Simulation summary

When Zn2As2O7 (space group C2/m) (-1.2% biaxial strain in the (010) plane) is calculated with PBE+D3(BJ), the calculated Eg is 1.88 eV.
We ran PBE0@PBE on Ge2BiSb3Te8 (space group Pm, #6) (+1% (001) biaxial strain) (remark: doubtful: the step to a band edge, which was taken from another method's bands, may not hold here) and found that its calculated Eg is 0.99 eV.
When Ba2BiSbS6 (space group Fm-3m, #225) is calculated with DFT (PBEsol), the calculated Eg is 0.00 eV.
We ran PBE0@PBE on wurtzite zinc telluride (space group P6_3mc, #186) and found that its calculated Eg is 3.15 eV. Measurements on ZnTe (P63mc) find a band gap of 2.3 eV (nanostructure, micro-photoluminescence of single nanowires at room temperature).